BaPbZr2O6 [Pmm2]; vdW-DF (remark: doubtful); electron effective mass: 0.68 electron masses
W₃Ta₂S₅Se₅ [#8]; PBE+D3(BJ); formation energy: -0.86 eV per atom
α-Si₃N₄; non-SCC DFTB (tight binding); volume: 10.4 Å³ per atom; vs experiment: volume = 10.49 Å³/atom (diffraction)
P₂Se₃ [#62]; PBE+D3(BJ); lattice constant a: 9.964 Å; lattice constant b: 3.557 Å; lattice constant c: 12.26 Å; density: 4.569 g/cm³; mean distance to the nearest neighbour: 2.329 Å